First-principles data

Cr1 O5 P1 in Pnma, no. 62 | HSE | calculated direct band gap 3.19 eV
Nb2 O6 Ta1 in P42/mnm, no. 136 | HSE | volume 11.8 Å³/atom
Hg3 S2 Se1 in Imm2, no. 44 | r²SCAN | volume 27.2 Å³/atom
griceite (lithium fluoride) | r²SCAN0 | low-frequency dielectric constant 8.3 [expt.: static permittivity 8.9]
Al3 Ga4 Th2 in Cmce, no. 64, element: Al | r²SCAN, harmonic | square root of the one-axis MSD of aluminum atoms at 298 K calculated with the r²SCAN functional 0.099 Å
Fe1 O5 Sb1 Sr1 in C2/c, no. 15 | r²SCAN, with HSE06's ε∞ | low-frequency dielectric constant 11.5
ordered AgInTe0.5S1.5 in C2, no. 5 | strained cells' levels (r²SCAN, without spin-orbit coupling) | electron deformation potential 4.4 eV
As1 Bi1 Te3 in P21/m, no. 11 | optB86b-vdW | net magnetic moment μ 0.00 Bohr magnetons per atom